Computed values

With HSE06, we obtain for AsCdP [I2₁2₁2₁, no. 24] a theoretical least direct gap of 1.79 eV.

With r2SCAN+rVV10, we obtain for a neutral vacant cadmium site (Va_{Cd}) in ordered Mg₀.₈Cd₀.₂Te [P3m1, no. 156] (Cd-rich growth conditions) a formation energy of 3.15 eV.

Calculations on Mg₃O₃₆V₁₆Zn [P1, no. 1] with r2SCAN+U yield a density of 3.93 g/cm³ and an energy above competing phases of 64 meV/atom.

Calculations on B₂Fe₂Y [I4/mmm, no. 139] with r2SCAN yield a bulk modulus of 140 GPa.

With the study of adsorption in BEEF-vdW (on RPBE's structures), we obtain for the B₆Zr₅ (010) surface [Cmmm, no. 65] a spread of the adsorption energy of CO over BEEF-vdW's ensemble of 0.29 eV.

With HSE06, we obtain for O₃RbTa [R3̄, no. 148] a theoretical band gap of 6.07 eV.

Calculations on CuNbO3 [C2/m] with HSE06 yield a theoretical least direct gap of 2.04 eV. When it is measured, the smallest direct gap is 2.09 eV (powder, diffuse reflectance).

With r2SCAN+rVV10, we obtain for Ba₂Ca₂Zn [I4/mmm, no. 139] a magnetic moment of 0.08 μB per atom.

With band alignment (HSE06, as a correction to r2SCAN+rVV10), we obtain for the AlCa₃Na₃Sb₄ (101̄0) surface [P6₃mc, no. 186] (atoms: as cut, against: water) a margin for making hydrogen at pH 7 by HSE06 of 2.58 eV, a margin for making oxygen at pH 7 by HSE06 of -2.96 eV and a limiting margin for splitting neutral water by HSE06 of -2.96 eV.

With r2SCAN, we obtain for Gd₂Zn [I4/mmm, no. 139] a shear modulus of 30 GPa and a Young's modulus of 75 GPa.

With HSE06, we obtain for monoclinic FeO₄P [P2₁/c, no. 14] a magnetic moment of 0.00 μB per atom.

Calculations on ZrNiGe [Pnma] with r2SCAN yield a mean surface energy of the equilibrium shape of 1.942 J/m², a share of the equilibrium shape on its main form of face of 20 %, a flatness of the equilibrium shape of 1.06, an elongation of the equilibrium shape of 1.04, a sphericity of the equilibrium shape of 0.95 and a formation energy of a 5 nm particle of -0.585 eV per atom.

Calculations on antiperovskite Co₃GaN with r2SCAN yield a formation energy of -0.08 eV per atom.

Calculations on a neutral vacant oxygen site (Va_{O}) in ErMoO₆Sr₂ [P2₁/c, no. 14] (O-rich growth conditions) with r2SCAN yield a formation energy of 5.70 eV.

With r2SCAN, we obtain for the AlGe₃Y₂ (001) surface [Pnma, no. 62] a surface energy of 0.97 J/m².

Calculations on Ni₄Pb₃Sn [Pmmn, no. 59] with r2SCAN yield a bulk modulus of 107 GPa.

Calculations on Nd3Si2S8Br [C2/c] with HSE06 yield a density of 4.15 g/cm³ and an energy above competing phases of -6 meV/atom. In the lab, Nd3Si2S8Br (C2/c) shows a density of 4.261 g/cm³ (single crystal, calculated from the X-ray cell).

Calculations on (NO2)NbF6 [Cmmm] with r2SCAN+rVV10 yield a volume of 13.0 Å³ per atom.

Calculations on InSbTe₃ [P2₁/m, no. 11] with r2SCANh yield a formation energy of -0.27 eV per atom.

With r2SCAN+U, we obtain for double perovskite Ca₂CoO₆W a free energy of adsorbed OH of 0.02 eV, an overpotential of oxygen evolution of 0.65 V, a free energy of the step from OH to O of 1.88 eV and a distance from 1.6 eV of the free energy of the step from OH to O of 0.28 eV.

With r2SCAN, we obtain for Hf₃Zn₁₁ [Immm, no. 71] a magnetic moment of 0.00 μB per atom.

With HSEsol, we obtain for Bi₈Ca₈Se₃₂Y₇Zr [C2/m, no. 12] a volume of 27.7 Å³ per atom.

With r2SCAN, we obtain for the (01-11) surface of CaTi2N3 [P-3m1] a surface energy of 1.40 J/m².

With HSE06, we obtain for CsCuSe₄ [P2₁2₁2₁, no. 19] a theoretical least direct gap of 2.01 eV and a theoretical band gap with spin-orbit coupling of 1.91 eV.